Computed values

La2YO3 in P-3m1, (0001) in-plane biaxial strain of -1.2% by HSE06 -> wavenumber of the lowest-lying optical phonon at the Brillouin zone centre (negative if imaginary) 102.8 cm-1
orthorhombic lanthanum orthotantalate by PET-MAD-S 1.6 (machine-learned potential) -> wavenumber of the lowest-lying optical phonon at the Brillouin zone centre (negative if imaginary) 47.28 cm-1
ZrCo2P2 in I4/mmm by r2SCAN -> wavenumber of the lowest-lying optical phonon at the Brillouin zone centre (negative if imaginary) 149.0 cm-1
ZnV2O6 in C2, +1.5% biaxial strain in the (100) plane, other dimensions held by PBEsol -> wavenumber of the lowest-lying optical phonon at the Brillouin zone centre (negative if imaginary) 59.68 cm-1, average electronic part of the relative permittivity 4.540, mean long-wavelength refractive index 2.131
BaVF6 in R-3m by r2SCAN (remark: doubtful) -> wavenumber of the lowest-lying optical phonon at the Brillouin zone centre (negative if imaginary) -724.9 cm-1
V2CGe in R3m by PBEsol -> wavenumber of the lowest-lying optical phonon at the Brillouin zone centre (negative if imaginary) 146.9 cm-1, phonon-induced electrical resistivity parallel to the basal plane at 300 K 17.74 μΩ cm, c-axis electron-phonon resistivity at 300 K 33.13 μΩ cm, electron-phonon mass enhancement parameter λ 0.401, electronic mean free path at T = 300 K 6.063 nm [lab value: V2CGe (P63/mmc): resistivity 21 μΩ cm (295 K)]
ordered In0.75Al0.25Sb0.5As0.5 in C2 by SevenNet-0 (machine-learned potential) -> wavenumber of the lowest-lying optical phonon at the Brillouin zone centre (negative if imaginary) 51.92 cm-1
ordered Zr0.5Ti0.5NiCuIn in P-4m2 by PBEsol -> wavenumber of the lowest-lying optical phonon at the Brillouin zone centre (negative if imaginary) 45.72 cm-1
AlB4N4P in R3m by r2SCAN -> wavenumber of the lowest-lying optical phonon at the Brillouin zone centre (negative if imaginary) 170.8 cm-1
BeAg2SnS4 in I-42m by HSE06 -> wavenumber of the lowest-lying optical phonon at the Brillouin zone centre (negative if imaginary) 54.43 cm-1
InGa2NSb2 in Cm by PET-MAD-S 1.6 (machine-learned potential) -> wavenumber of the lowest-lying optical phonon at the Brillouin zone centre (negative if imaginary) 49.09 cm-1
Si3C in P-3m1 by HSE06 -> wavenumber of the lowest-lying optical phonon at the Brillouin zone centre (negative if imaginary) 89.25 cm-1
ordered In0.25Ga0.75N in R3m, sheared by +1.5% between the [1-100] and [11-20] axes by GFN1-xTB (tight binding) -> wavenumber of the lowest-lying optical phonon at the Brillouin zone centre (negative if imaginary) 59.04 cm-1
La4CuZn in P4/mmm by PBEsol -> wavenumber of the lowest-lying optical phonon at the Brillouin zone centre (negative if imaginary) 36.91 cm-1
BaLaHf2O5 in P4/mmm by MACE-MPA-0 (machine-learned potential) -> wavenumber of the lowest-lying optical phonon at the Brillouin zone centre (negative if imaginary) 73.71 cm-1
SrSiO3 in Pm-3m, at 10 GPa by r2SCAN -> wavenumber of the lowest-lying optical phonon at the Brillouin zone centre (negative if imaginary) 275.1 cm-1, average electronic part of the relative permittivity 3.643, mean long-wavelength refractive index 1.909, refractive index difference ne − no 0.000 [lab value: SrSiO3 (monoclinic) at ambient pressure: refractive index 1.637 (at 589 nm, larger of two listed indices)]